First-principles data

When Ba3Ge2N2 [P2_1/m] is calculated with r²SCAN+rVV10, the energy of formation is -0.81 eV per atom.
We ran r2SCAN on GaInZnSe2S2 [C2] and found that its energy of formation is -0.81 eV per atom.
When K3GdB6H24 [P2_1/c] is calculated with r2SCAN, the energy of formation is -0.39 eV per atom.
We ran r2SCAN on KBOC [R3m] and found that its energy of formation is -2.56 eV per atom.
We ran r²SCAN+U on Co3BaO6 [C2/m] and found that its energy of formation is -1.61 eV per atom.
We ran r2SCAN on BeCd4S5 [I-4] and found that its energy of formation is -0.87 eV per atom.
When Bi2Se3 [P21/m] is calculated with r²SCAN+rVV10, the energy of formation is -0.40 eV per atom. In the lab, Bi2Se3 (R-3m) shows a formation enthalpy of -33.9 kcal/mol, or -0.294 eV/atom (298 K, free-energy function of solid estimated, Knudsen effusion).
We ran r2SCAN on Ta2La2BaN6 [I4/mmm] and found that its energy of formation is -1.49 eV per atom.
We ran r2SCAN on thiospinel Ti2CuS4 [Fd-3m] and found that its energy of formation is -1.36 eV per atom.
We ran r2SCAN on MnSrLi3N3 [R-3] and found that its energy of formation is -0.76 eV per atom.
When InSbTe2 [R3m] is calculated with r²SCAN+rVV10, the energy of formation is -0.15 eV per atom.
We ran r²SCAN+rVV10 on BiSb3S6 [P21/m] and found that its energy of formation is -0.33 eV per atom.
We ran r2SCAN on Li4OsH6 [R-3c] and found that its energy of formation is -0.47 eV per atom.
When PbFCl-type calcium hydride chloride is calculated with r2SCAN, the energy of formation is -1.75 eV per atom. Experiment gives it a formation enthalpy of -504.2 kJ/mol (at 298 K).
We ran r²SCAN+U on columbite cobalt niobate and found that its energy of formation is -2.66 eV per atom.
When Au2SeS [Cm] is calculated with r²SCAN+rVV10, the energy of formation is -0.08 eV per atom.
When Sr2YbMoO6 [P21/c] is calculated with r²SCAN+U, the energy of formation is -3.00 eV per atom.
When GeSiSe3 [C2/m] is calculated with r²SCAN+rVV10, the energy of formation is -0.34 eV per atom.
We ran r2SCAN on CuBa2O4 [I4/mmm] and found that its energy of formation is -1.93 eV per atom.
We ran r²SCAN+U on Pd2NiAgO6 [C2/m] and found that its energy of formation is -0.61 eV per atom.
When CLYC (CLYC) is calculated with r²SCAN+rVV10, the energy of formation is -2.54 eV per atom.
We ran r²SCAN+rVV10 on Bi2Ba5O2 [C2/m] and found that its energy of formation is -1.89 eV per atom.
We ran r2SCAN on CaRh2P2 [I4/mmm] and found that its energy of formation is -1.07 eV per atom.
When AgY3O6 [P-1] is calculated with r2SCAN, the energy of formation is -2.96 eV per atom.